DFT results

Cs2Li4Br5Cl in I-42m, #121 was studied in PET-MAD-S 1.6 (machine-learned potential), where its volume per atom equals 29 Å^3/atom.
In3P2As in P6_3mc, #186 was studied in vdW-DF2, where its volume per atom equals 30 Å^3/atom.
Within r²SCAN, Mg4ZnS2SeTe2 in Cm, #8 is found to have a volume per atom of 27 Å^3/atom.
Ta3Pb in P4/mmm, #123 was studied in PBEsol, where its volume per atom equals 19 Å^3/atom.
Within PBEsol, MgZnO2 in P3m1, #156 (1 + 1 superlattice) is found to have a volume per atom of 12 Å^3/atom.
Within PBEsol, CaInAlCl4F2 in C2 is found to have a volume per atom of 24 Å^3/atom.
Y2ScPt6Pd3 in C2/m, #12 was studied in BEEF-vdW, where its volume per atom equals 17 Å^3/atom.
Sb4SeS in P-1, #2 was studied in r²SCAN+rVV10, where its volume per atom equals 32 Å^3/atom.
Within LDA, Cd2SnGeAs4 in I-4, #82 is found to have a volume per atom of 26 Å^3/atom.
Within GFN1-xTB (tight binding), TiSi3C4 in P-4m2, #115 is found to have a volume per atom of 11 Å^3/atom.
WMoPt2Al4 in Pmmm, #47 was studied in r²SCAN+SOC, where its volume per atom equals 15 Å^3/atom.
Within LDA, ZrSn2 in Fddd is found to have a volume per atom of 22 Å^3/atom.
BaLa2TiO6 in R3, #146 was studied in MACE-MPA-0+D3(BJ) (machine-learned potential), where its volume per atom equals 16 Å^3/atom.
wurtzite GaN in P63mc (-1.2% uniaxial strain along [1-100]) was studied in PBEsol+D3, where its volume per atom equals 11 Å^3/atom. In experiments on unstrained GaN (P63mc), the volume is 11.52 Å³/atom (diffraction).
ZrAu in P4/mmm, #123 was studied in N12, where its volume per atom equals 19 Å^3/atom.
RbFeSe2 in C2/c was studied in GAM, where its volume per atom equals 32 Å^3/atom.